Calculated properties

At the PBE level, 2H delafossite CuGaO2 ((0001)-plane biaxial strain: +2%) shows a volume per atom of 12 Å³/atom. As measured, unstrained CuGaO2 (R-3m) has a volume of 11.32 Å³/atom (diffraction). At the PBEsol level, In3AlN4 (space group Cm) ((001)-plane biaxial strain: -0.75%) shows a volume per atom of 14 Å³/atom. At the MACE-MPA-0 (machine-learned potential) level, CoFe (space group Pmm2) ((001)-plane biaxial strain: -1%) shows a volume per atom of 11 Å³/atom. In experiments on unstrained CoFe (Pm-3m), the volume is 11.66 Å³/atom (diffraction). At the PBE+D3(BJ) level, InS (space group C2/m) (+2% biaxial strain in the (010) plane) shows a volume per atom of 24 Å³/atom. When unstrained InS (Pnnm) is measured, the volume is 23.29 Å³/atom (diffraction). According to RPBE, Mn2P (space group P-62m) (spins ferromagnetic) has a volume per atom of 12 Å³/atom. In experiments on Mn2P (P-62m), the volume is 12.26 Å³/atom (diffraction). At the PBE level, Nb2AlC MAX phase shows a volume per atom of 15 Å³/atom. At the PET-OMat-S (machine-learned potential) level, vacancy-ordered double perovskite Rb2PdI6 (+1.5% uniaxial deformation along [111]) shows a volume per atom of 42 Å³/atom. Experimentally, unstrained Rb2PdI6 (Fm-3m) has a volume of 38.87 Å³/atom (diffraction). According to PET-OMat-S (machine-learned potential), brannerite-type CdV2O6 has a volume per atom of 12 Å³/atom. Experiment gives it a volume of 12.01 Å³/atom (diffraction). At the PBE level, ilmenite-type MnSnO3 (space group R-3) shows a volume per atom of 13 Å³/atom. Experimentally, it has a volume of 12.02 Å³/atom (diffraction). According to PBEsol, ScGaNb2O8 (space group C222) has a volume per atom of 13 Å³/atom. According to PBE+U, MgCoO2 (space group P21/m) has a volume per atom of 10 Å³/atom. According to PET-OMat-S (machine-learned potential), Pb4GeSn3 (space group P2) has a volume per atom of 38 Å³/atom. At the PBEsol level, Cr3Si (space group Pm-3n) shows a volume per atom of 11 Å³/atom. In the lab, Cr3Si (Pm-3n) shows a volume of 11.81 Å³/atom (diffraction). According to PBE+D3(BJ), WMoS3Se (space group P3m1) (-4.5% uniaxial deformation along [0001]) has a volume per atom of 17 Å³/atom. At the SevenNet-0+D3(BJ) (machine-learned potential) level, Cu2GaAlO4 (space group C2/m) shows a volume per atom of 11 Å³/atom. According to PBE, NiTi (space group P21/m) has a volume per atom of 14 Å³/atom. In experiments on it, the volume is 13.68 Å³/atom (diffraction). At the MACE-MPA-0 (machine-learned potential) level, MgZnO2 (space group C2/m) (-1.2% uniaxial deformation along [100]) shows a volume per atom of 10 Å³/atom. According to SevenNet-l3i5 (machine-learned potential), InGa4As5 (space group I-4m2) ((110)-plane biaxial strain: -1%) has a volume per atom of 25 Å³/atom. According to optB86b-vdW, B2 KBr has a volume per atom of 31 Å³/atom. In the lab, KBr (Fm-3m) shows a volume of 35.94 Å³/atom (diffraction). At the CHGNet 0.3.0 (machine-learned potential) level, Pd4S5F3 (space group Imm2) shows a volume per atom of 19 Å³/atom. According to PET-OMAD-S (machine-learned potential), rutile TiO2 (space group P42/mnm) has a volume per atom of 10 Å³/atom. Measurements on it find a volume of 10.38 Å³/atom (diffraction). According to GFN1-xTB (tight binding), zinc-blende SiGe has a volume per atom of 23 Å³/atom. According to AM05, MgGeSe2 (space group P3m1) has a volume per atom of 26 Å³/atom. At the MACE-MPA-0 (machine-learned potential) level, Sr2ZrRuO6 (space group P4/mmm) shows a volume per atom of 14 Å³/atom.